[PBE0@PBE] Ga2Al5As7 [C2], -1.5% biaxial strain in the (100) plane: calculated band gap = 2.56 eV
[DFT (PBE)] AgGaS2 [R3m]: density = 5.121 g/cm³, mean distance to the nearest neighbour = 2.456 Å, lattice constant a = 3.618 Å, lattice constant c = 20.74 Å, mean distance from the Ag site to its 5 nearest neighbours = 2.775 Å [expt.: AgGaS2 (I-42d): density 4.58 g/cm³]
[r2SCAN meta-GGA] Al2PAs [Pmn21]: formation energy = -0.69 eV/atom
[LAK] CoMnAs2 [Pmn21], at 12 GPa: density of states within about 0.2 eV of the Fermi level = 0.660 states/eV per atom, spin polarisation near the Fermi level = -35.85 %, largest spin moment on one atom = 2.891 μB
[PBE+D3(BJ)] In4P3As [R3m], +2% biaxial strain in the (0001) plane: volume = 27.3 Å³/atom
[SevenNet-0 (machine-learned potential)] Sn8S2Se3Te3 [Pmm2], -1% biaxial strain in the (010) plane: volume = 29.6 Å³/atom
[DFT-LDA] Li3TaNb2O9 [Cm]: formation energy = -2.92 eV/atom
[DFT (PBEsol)] TaNbW2Mo2 [Amm2], +1.6% biaxial strain in the (100) plane: longest distance from Mo to its first shell of neighbours = 3.261 Å, strain normal to the (100) plane = -1.153 %
[DFT (PBE)] Ru2IrCuAl2 [P4/mmm]: formation energy = -0.37 eV/atom
[DFT-LDA] YSc4In2N7 [Cm], +3.6% uniaxial strain along [010], other dimensions held: calculated smallest direct gap = 0.823 eV
[DFT (PBE)] NaLiNi4O6 [P-3m1]: density of states within about 0.4 eV of the Fermi level = 0.419 states/eV per atom, spin polarisation near the Fermi level = 70.42 %, largest spin moment on one atom = 1.165 μB
[PET-OMat-S+D3(BJ) (machine-learned potential)] HfZrS2Se2, sheet, +2% biaxial strain in its plane (remark: without LO-TO splitting): highest zone-center phonon = 297 cm-1
[DFT (PBE)] Nb2WMo3 [Cmm2], -1% biaxial strain in the (001) plane: density of states within about 0.2 eV of the Fermi level = 0.532 states/eV per atom, energy relative to the unstrained cell = 4.047 meV/atom, mean in-plane stress, positive in tension = -3.665 GPa
[r²SCAN+rVV10] GeCr2SiTe6 [R3]: largest spin moment on one atom = 3.244 μB
[rVV10] CrNbS4 [P-6m2], +0.5% biaxial strain in the (0001) plane (remark: doubtful): lattice constant a = 3.253 Å, lattice constant c = 12.10 Å, density = 4.090 g/cm³, mean distance to the nearest neighbour = 2.420 Å, shortest distance from Nb to its first shell of neighbours = 2.477 Å, longest distance from Nb to its first shell of neighbours = 2.477 Å
[DFT (PBE)] ScIn2GaO6 [R3], -1% biaxial strain in the (0001) plane: electron effective mass = 0.27 m_e
[GW (G0W0 from PBE)] Al3InP4 [P-43m]: calculated band gap = 2.30 eV
[DFT (PBEsol)] rock-salt CsI, -1.5% biaxial strain in the (001) plane: density = 3.969 g/cm³, mean distance to the nearest neighbour = 3.765 Å, shortest distance from Cs to its first shell of neighbours = 3.765 Å, longest distance from Cs to its first shell of neighbours = 3.834 Å, strain normal to the (001) plane = 0.316 % [expt.: CsI (Pm-3m): density 4.53 g/cm³ (undoped)]
[DFT (PBEsol)] ScAlN2 [P-6m2], on the lattice of GaAlN2: calculated smallest direct gap = 2.209 eV
[PET-OMat-S (machine-learned potential)] β-Ga2O3 [C2/m], +1% biaxial strain in the (100) plane: energy relative to the unstrained cell = 1.535 meV/atom, mean in-plane stress, positive in tension = 2.171 GPa
[r2SCAN meta-GGA] hexagonal close-packed Lu: volume = 29.1 Å³/atom [expt.: volume 29.50 Å³/atom (diffraction)]
[MACE-MPA-0+D3(BJ) (machine-learned potential)] Sr2BiTaO6 [P21/c]: volume = 14.8 Å³/atom
[DFT (PBE)] AlBP2 [Pm], -1% uniaxial strain along [001]: lattice constant a = 6.222 Å, lattice constant b = 3.535 Å, lattice constant c = 8.759 Å, density = 2.579 g/cm³, mean distance to the nearest neighbour = 2.079 Å, shortest distance from B to its first shell of neighbours = 1.954 Å
[RPBE] HfS2, atomically thin sheet: calculated band gap = 1.49 eV